DFT results

Q: What does DFT-PBEsol give for zinc-blende GaSb (F-43m) (-1% biaxial strain in the (001) plane)?
A: The minimum optical phonon frequency ω_min at the Γ point (imaginary modes negative) is 226.3 cm^-1.

Q: What does PBE+D3 give for Ga2SeS (P-6m2)?
A: The cell volume per atom is 23.5 Å^3/atom.

Task: estimate the PBE0@PBE result for GeSnS4 (I-4).
Answer: theoretical band gap 3.77 eV

Task: estimate the DFT-PBE result for Fe3Co3Ga2C (P4mm) ((001) in-plane biaxial strain of -1%).
Answer: magnetic moment 0.80 Bohr magnetons per atom

Q: What does rev-vdW-DF2 give for Ge2Si (I-4m2) ((110) in-plane biaxial strain of +1%)?
A: The average electron effective mass is 0.12 m₀.

Task: estimate the mBJ result for matlockite-type BaFI (P4/nmm).
Answer: theoretical band gap 4.90 eV

Task: estimate the DFT-PBEsol result for SrZrPt4 (F-43m).
Answer: enthalpy of formation -0.69 eV atom⁻¹

Q: What does PET-OMAD-S (machine-learned potential) give for Ta4Si3Ge (Cmmm)?
A: The minimum optical phonon frequency ω_min at the Γ point (imaginary modes negative) is -93.79 cm^-1.

Q: What does DFT-PBE give for TeO2 (P43212) (+0.8% biaxial strain in the (001) plane)?
A: The cell volume per atom is 16.0 Å^3/atom.
When unstrained TeO2 (P41212) is measured, the volume is 14.70 Å³/atom (diffraction).

Q: What does DFT-PBEsol give for VRuNb2O8 (Immm) ((001) in-plane biaxial strain of -1%) (remark: doubtful)?
A: The magnetic moment is 0.04 Bohr magnetons per atom.

Task: estimate the DFT-r2SCAN result for hcp Ru ((0001) in-plane biaxial strain of +1.5%).
Answer: a 2.746 Å, lattice parameter c 4.235 Å, density ρ 12.14 g cm⁻³, ⟨dNN⟩ 2.645 Å, d_min(Ru–first shell) 2.645 Å and largest Ru–ligand distance in the first coordination shell 2.746 Å
Measurements on unstrained Ru (P63/mmc) find a = 2.704, c = 4.279 Å (293 K, graphical extrapolation from 303 K, X-ray diffraction). Measurements on unstrained Ru (hcp, P63/mmc) find a density of 12.41 g/cm³ (298 K, uncertain).

Q: What does PET-OMat-S (machine-learned potential) give for LiHoSe2 (R-3m)?
A: The cell volume per atom is 23.1 Å^3/atom.

Q: What does DFT (LDA) give for Mg3S2Se (P-3m1) ((11-20) in-plane biaxial strain of -1%)?
A: The static dielectric constant ε0 is 14.3.

Q: What does DFT-PBEsol give for ZrTiN2 (R-3m) (-1.2% [11-20] uniaxial strain)?
A: The N(E) within ~0.2 eV of EF is 0.393 states/eV per atom.

Q: What does MACE-MPA-0 (machine-learned potential) give for Mn2TeO6 (P42/mnm) (-2% uniaxial strain along [110])?
A: The energy relative to the unstrained structure is 2.527 meV atom⁻¹ and the uniaxial tensile stress (negative in compression) is -3.327 GPa.

Q: What does PET-OMat-S (machine-learned potential) give for WP (Fm-3m)?
A: The cell volume per atom is 15.4 Å^3/atom.
Experimentally, WP (Pnma) has a volume of 14.39 Å³/atom (diffraction).

Task: estimate the SevenNet-0 (machine-learned potential) result for CuZnO2 (P3m1).
Answer: C44 21.27 GPa, isotropic Poisson ratio (VRH) 0.409, aggregate compressional wave velocity VP 5.325 km/s, isotropic aggregate VS 2.086 km/s and elastic-constant Debye temperature TD 307.1 K

Q: What does DFT-PBEsol give for TiHfO4 (F-43m) ((001) in-plane biaxial strain of +0.5%)?
A: The density ρ is 3.002 g cm⁻³, the ⟨dNN⟩ is 1.826 Å, the d_min(Hf–first shell) is 1.931 Å, the largest Hf–ligand distance in the first coordination shell is 1.931 Å and the out-of-plane strain ε⊥ for the (001) orientation is -0.793 %.
In the lab, unstrained TiHfO4 (Pbcn) shows a density of 7.21 g/cm³.

Q: What does DFT-PBE give for W2MoGe2Si4 (Cm)?
A: The a is 12.66 Å, the lattice parameter b is 3.267 Å, the lattice parameter c is 8.006 Å, the density ρ is 9.338 g cm⁻³, the ⟨dNN⟩ is 2.617 Å and the conventional unit-cell parameter β is 129.2 deg.

Q: What does DFT-PBE give for PdGeAs (F-43m) (cell parameters taken from NiGeAs)?
A: The N(E) within ~0.2 eV of EF is 0.503 states/eV per atom and the average electron speed at the Fermi level is 7.286 10⁵ m/s.

Q: What does MACE-MPA-0 (machine-learned potential) give for BaNi2Ge2 (I4/mmm)?
A: The enthalpy of formation is -0.46 eV atom⁻¹.

Q: What does WC give for C9Si7 (Pm)?
A: The N(E) within ~0.4 eV of EF is 0.123 states/eV per atom.

Task: estimate the DFT (LDA) result for Hg6SSe5 (P3m1) (cell parameters taken from Cd6SSe5).
Answer: theoretical band gap 0.00 eV

Q: What does DFT-PBEsol give for MgCdSn2O6 (Pmn21) ((001) in-plane biaxial strain of -1.5%)?
A: The a is 7.713 Å, the lattice parameter b is 5.442 Å, the lattice parameter c is 5.445 Å, the density ρ is 6.831 g cm⁻³, the ⟨dNN⟩ is 2.071 Å and the d_min(O–first shell) is 2.044 Å.